Computed values

GGA-PBEsol predicts that Pt3Pd3GeSi2 [Amm2] has a lattice parameter a of 3.488 Å, a b-axis length of 11.31 Å and a lattice parameter c of 6.594 Å.
GGA-PBEsol predicts that ordered Cd0.5Zn0.5Se [Cm] has a lattice parameter a of 15.30 Å, a b-axis length of 4.128 Å, a lattice parameter c of 7.200 Å, a density of 5.529 g cm⁻³, a nearest-neighbor distance averaged over all atoms of 2.493 Å and a β angle of the conventional unit cell of 117.5 °.
PBE+D3(BJ) gives black arsenic a lattice parameter a of 3.744 Å, a b-axis length of 10.84 Å, a lattice parameter c of 4.266 Å, a density of 5.747 g cm⁻³, a nearest-neighbor distance averaged over all atoms of 2.493 Å and an avg. interlayer spacing of 5.421 Å. Experiment gives it a = 3.64, b = 11.09, c = 4.46 Å (orthorhombic black-phosphorus type, X-ray diffraction, on the paper's own axes) and a density of 5.577 g/cm³ (arsenolamprite, X-ray density).
GGA-PBE predicts that a Si dopant on an As site (next to 2 Al and 2 Ga) in Ga2AlAs3 [Imm2] (x_Si = 6.67%) has a lattice parameter a of 4.067 Å, a b-axis length of 12.20 Å, a lattice parameter c of 5.765 Å, an avg. dopant–NN distance (4 neighbors) of 2.433 Å and a change in average atomic volume of -0.066 %.
GGA-PBEsol predicts that ordered Hf0.5Zr0.5C [Pmmn] has a lattice parameter a of 3.282 Å, a b-axis length of 4.640 Å, a lattice parameter c of 6.563 Å, a density of 9.761 g cm⁻³, a nearest-neighbor distance averaged over all atoms of 2.314 Å and a minimum interatomic distance of 2.310 Å.
GGA-PBE gives a (11-20)-oriented slab of ordered Ga0.6Al0.4Sb (~9 Å thick ({110} of the parent cubic lattice)) a lattice parameter a of 7.619 Å, a b-axis length of 18.11 Å, a nearest-neighbor distance averaged over all atoms of 2.679 Å and a distance between the outermost atomic planes of 7.207 Å.
GGA-PBE gives InAlO3 [Imma] a lattice parameter a of 5.309 Å, a b-axis length of 7.602 Å and a lattice parameter c of 5.102 Å.
GGA-PBE gives a La dopant on a Ba site in ordered Ba0.5Sr0.5ZnGe [P-6m2] (1 of 4 replaced) a lattice parameter a of 4.380 Å, a lattice parameter c of 9.415 Å, an avg. dopant–NN distance (12 neighbors) of 3.460 Å and a change in average atomic volume of -2.524 %.
r²SCAN predicts that Se substituting for S in stannite Cu2CdSnS4 [I-42m] (1 in 16) has a lattice parameter a of 5.600 Å, a lattice parameter c of 10.91 Å, an avg. dopant–NN distance (4 neighbors) of 2.515 Å and a change in average atomic volume of 0.928 %.
GGA-PBEsol gives Te substituting for As (site 3 of 4) in Ga5As4Sb [Cm] (1 in 12) a lattice parameter a of 13.62 Å, a b-axis length of 4.100 Å, a lattice parameter c of 10.08 Å, an avg. dopant–NN distance (4 neighbors) of 2.705 Å and a change in average atomic volume of 3.027 %.
r²SCAN predicts that a B dopant on a Si site (site 2 of 5) in ordered Si2.5Ge0.5N4 [Cc] (1 of 10 replaced) has a lattice parameter a of 7.759 Å, a b-axis length of 13.45 Å, a lattice parameter c of 5.632 Å, an avg. dopant–NN distance (4 neighbors) of 1.597 Å and a change in average atomic volume of -2.208 %.
rev-vdW-DF2 gives an In dopant on a Ge site in CdGe2I6 [P-3m1] (1 of 8 replaced) a lattice parameter a of 4.258 Å, a lattice parameter c of 20.73 Å, an avg. dopant–NN distance (6 neighbors) of 3.124 Å and a change in average atomic volume of 0.728 %.
GGA-PBEsol gives Ga2AlP3 [I-4m2] a lattice parameter a of 3.855 Å and a lattice parameter c of 16.33 Å.
r²SCAN predicts that Sc5Ta5Ge6 [Pm] has a lattice parameter a of 7.754 Å, a b-axis length of 5.432 Å and a lattice parameter c of 7.775 Å.
GGA-PBE predicts that LaAlO3 (LAO) [I4/mcm] has a lattice parameter a of 5.387 Å and a lattice parameter c of 7.671 Å.
r²SCAN gives a Sc dopant on a Ti site in TiSiN2O [P2_1] (x_Sc = 16.7%) a lattice parameter a of 5.637 Å, a b-axis length of 5.028 Å, a lattice parameter c of 5.713 Å, an avg. dopant–NN distance (4 neighbors) of 2.051 Å and a change in average atomic volume of 1.777 %.